Computed values

We ran SOGGA11 on tetragonal PtAgCu (I4mm, tetragonal) and found that its energy of formation is 0.0 eV/atom.

When rhombohedral ordered Hg0.4Zn0.6Se0.4Te0.6 (R3m, rhombohedral) is calculated with PET-MAD-S 1.6 (machine-learned potential) (remark: without LO-TO splitting), the top optical phonon is 224 cm-1.

We ran PET-MAD-S 1.6 (machine-learned potential) on rhombohedral KRhTe2 (R-3m, rhombohedral) (remark: without LO-TO splitting) and found that its top optical phonon is 202 cm-1.

When monoclinic ordered Ru5Si0.5Ge0.5 (C2/m, monoclinic) is calculated with OFR2 (remark: doubtful: it includes the strain energy of another functional's geometry), the energy of formation is 0.1 eV/atom.

When Co4N (Pm-3m) (-2% uniaxial strain along [111]) is calculated with r²SCAN, the density of states within about 0.2 eV of the Fermi level is 0.900 states/eV per atom, the spin polarisation near the Fermi level is -77.60 %, the largest spin moment on one atom is 2.100 μB, the energy relative to the unstrained cell is 2.199 meV/atom and the uniaxial stress, positive in tension is -4.121 GPa. Measurements on Co4N (Pm-3m) find an ordered moment of 1.43 μB (film, for Co, 300 K, XMCD).

When orthorhombic YPd (Cmcm, orthorhombic) is calculated with r²SCAN (remark: without LO-TO splitting), the top optical phonon is 169 cm-1.

We ran r2SCAN+rVV10 on tetragonal SrAuGe3 (I4mm, tetragonal) and found that its calculated band gap is 0.0 eV.

When tetragonal K4OCl2 (I4/mmm, tetragonal) is calculated with WC (remark: doubtful: it includes the strain energy of another functional's geometry), the energy of formation is -1.6 eV/atom.

We ran GGA-PBEsol on trigonal CsK2I3 (P-3m1, trigonal) (remark: without LO-TO splitting) and found that its top optical phonon is 124 cm-1.

When rhombohedral BaPdLiGa (R3m, rhombohedral) is calculated with GGA-PBEsol, the elastic constant C13 is 21.71 GPa, the elastic constant C33 is 53.99 GPa, the elastic constant C44 is 7.56 GPa, the Poisson's ratio (Hill average) is 0.353, the longitudinal speed of sound in a polycrystal is 3.307 km/s and the transverse speed of sound in a polycrystal is 1.575 km/s.

When MgSiO3 post-perovskite (Cmcm, orthorhombic) is calculated with rigid-ion Morse (force field), the volume is 9 Å³/atom. Experimentally, MgSiO3 (Pbca) has a volume of 10.42 Å³/atom (diffraction).

When Sr2Bi2O7 (Imma) (-1% biaxial strain in the (010) plane) is calculated with MACE-MPA-0 (machine-learned potential), the volume is 16 Å³/atom.

We ran GGA-PBEsol on Cd3HgZn2Te6 (Cm) and found that its mean electron mass is 0.04 m_e.

When Sc2Te3 (C2/c) (at 2 GPa) is calculated with HSE06, the calculated band gap is 0.4 eV.

When tetragonal KAlTe2 (I4/mcm, tetragonal) is calculated with LDA, the volume is 30 Å³/atom.

When tetragonal CuInSn (P42/mmc, tetragonal) is calculated with HISS, the calculated band gap is 0.0 eV.

We ran HISS on tetragonal InScTi2Ag2 (I4mm, tetragonal) and found that its density of states within about 0.4 eV of the Fermi level is 0.448 states/eV per atom, its spin polarisation near the Fermi level is -0.94 % and its largest spin moment on one atom is 1.700 μB.

When quaternary Heusler MnCoNiSn (under biaxial strain of +0.5% in the (001) plane) is calculated with HSE06, the net moment is 1.5 μB/atom. As measured, unstrained MnCoNiSn (F-43m) has a saturation moment per atom of 1.2 μB (5 K, magnetisation isotherm to 50 kOe).

We ran r²SCAN on orthorhombic CsHO (Cmc21, orthorhombic) (at the lattice parameters of FrHO) (remark: doubtful: two programs disagree under PBEsol) and found that its static permittivity is 15.

We ran HSE06 on rhombohedral Zn3MoO6 (R3, rhombohedral) (under biaxial strain of -2% in the (0001) plane) and found that its calculated band gap is 3.2 eV.

When cubic In3NbS4 (I-43m, cubic) is calculated with PET-OMAD-S (machine-learned potential) (remark: without LO-TO splitting), the top optical phonon is 415 cm-1.

We ran AM05 on orthorhombic WRuAl2 (Ama2, orthorhombic) (remark: doubtful) and found that its density of states within about 0.2 eV of the Fermi level is 0.563 states/eV per atom.

When TaW3Mo4 (Pmmm) is calculated with r²SCAN, the lattice constant a is 3.180 Å, the lattice constant b is 4.482 Å, the lattice constant c is 8.969 Å, the density is 14.50 g/cm³, the mean distance to the nearest neighbour is 2.733 Å and the shortest distance from W to its first shell of neighbours is 2.715 Å.

We ran r²SCAN on trigonal Be6S5O (P31m, trigonal) (under biaxial strain of -0.8% in the (0001) plane) and found that its calculated band gap is 3.8 eV.